Computed values

When Cu4ZnCdSn2S8 (space group C2) (-1% biaxial strain in the (001) plane) is calculated with PET-OMat-S (machine-learned potential), the strain-induced change in total energy is 1.544 meV per atom and the mean in-plane stress σ∥ (positive = tensile) is -1.156 GPa. When Hg₄SnS₄Te (space group R3m) (using the Pb₄SnS₄Te cell parameters) is calculated with DFT-PBEsol (remark: doubtful), the D(E) averaged from about 0.2 eV below to about 0.2 eV above EF is 0.300 states/eV per atom. When gadolinium silver sulfide (GdAgS₂) (space group R3̄m) is calculated with DFT-HSE06, the atomic volume is 21.9 Å^3/atom. As measured, GdAgS2 (P21) has a volume of 22.65 Å³/atom (diffraction). When CoRu2Ni (space group P4/mmm) is calculated with BLYP+SOC (remark: doubtful), the magnetization M is 0.28 μB/atom. We ran CAM-B3LYP on monoclinic Ba₂BiTaO₆ (+1.5% strain applied along the [001] axis) and found that its calculated Eg (direct) is 6.370 eV and its median photon energy of the optical transitions is 11.45 eV. Measurements on Ba2BiTaO6 (R-3) find a band gap of 3.2 eV (film, 40 nm, optical absorption). When Sb₂CuCS₂ (space group P3m1) is calculated with DFT-HSE06, the formation energy from the elements is 0.50 eV/atom. When PuCo2 (space group Fd-3m) is calculated with optPBE-vdW, the magnetization M is 0.00 μB/atom. When Mn₂CoIn intermetallic (space group F4̄3m) is calculated with DFT-PBEsol (remark: doubtful), the magnetization M is 0.49 μB/atom. In the lab, it shows a saturation moment per atom of 0.475 μB (polycrystal, 5 K, SQUID). When Ni₃Zn₃Ga₂ intermetallic (space group Pmmm) is calculated with vdW-DF3-opt1, the D(E) averaged from about 0.2 eV below to about 0.2 eV above EF is 0.446 states/eV per atom. When Eu2SnSeTe2 (space group Imm2) is calculated with DFT-r2SCAN, the magnetization M is 2.33 μB/atom. We ran rev-vdW-DF2 on strontium bismuth selenide (Sr₃Bi₂Se₆) (space group R3̄m) and found that its electron effective mass is 0.22 m_0. When Ga2IBr (space group C2/m) (-0.8% biaxial strain in the (001) plane) is calculated with rev-vdW-DF2, the strain-induced change in total energy is 0.733 meV per atom and the mean in-plane stress σ∥ (positive = tensile) is -0.356 GPa. When iron scandium silicide (FeSc₂Si₂) (space group Immm) is calculated with DFT-HSE06, the D(E) averaged from about 0.2 eV below to about 0.2 eV above EF is 0.209 states/eV per atom. When IrCu4Ag (space group P3m1) (+2% uniaxial strain along [11-20]) is calculated with DFT-r2SCAN, the strain-induced change in total energy is 1.947 meV per atom and the uniaxial stress (tension positive) is 2.555 GPa. When sodium niobium sulfide (NaNbS₂) (space group P6̄m2) ((0001)-plane biaxial strain: -2%) is calculated with DFT (LDA), the electron effective mass is 0.47 m_0. We ran DFT-r2SCAN on SiGe₃ (space group P3m1) ((0001)-plane biaxial strain: +3%) and found that its atomic volume is 23.2 Å^3/atom. When Sr₄AuZn₃ intermetallic (space group Pmm2) (biaxially strained by -3% in the (001) plane, cell otherwise fixed) is calculated with DFT-r2SCAN, the mean nearest-neighbor separation is 2.948 Å, the minimum first-shell coordination distance d_min of Au is 2.666 Å and the maximum distance from Au to its first-shell neighbors is 2.666 Å. When Nb₂MoAl₇Co intermetallic (space group Cm) is calculated with r2SCAN+rVV10, the D(E) averaged from about 0.4 eV below to about 0.4 eV above EF is 0.397 states/eV per atom. We ran DFT-r2SCAN on TiTaCo₅Pt intermetallic (space group Pmm2) and found that its unit cell dimension a is 3.607 Å, its b is 3.659 Å, its c lattice constant is 7.308 Å, its mass per unit volume is 12.37 g/cc and its mean nearest-neighbor separation is 2.522 Å. We ran DFT-HSE06 on MoAg intermetallic (space group R3̄m) and found that its calculated bandgap energy is 0.00 eV. When Hg₂SnSiP₄ (space group Ama2) is calculated with PET-MAD-S 1.6+D3(BJ) (machine-learned potential), the formation energy from the elements is -0.03 eV/atom. When Cu₂ZnPbS₂Se₂ (space group Fmm2) is calculated with BEEF-vdW, the D(E) averaged from about 0.2 eV below to about 0.2 eV above EF is 0.413 states/eV per atom. We ran DFT (LDA) on RbKCu2C4 (space group P-4m2) (at 6 GPa) and found that its electron effective mass is 0.27 m_0. We ran DFT-r2SCAN on magnesium lutetium bismuth oxide (Mg₂LuBiO₆) (space group R3) and found that its G_VRH is 80.16 GPa, its E_VRH is 202.1 GPa, its elastic constant C11 is 264.1 GPa, its elastic constant C12 is 108.0 GPa and its elastic constant C13 is 81.53 GPa.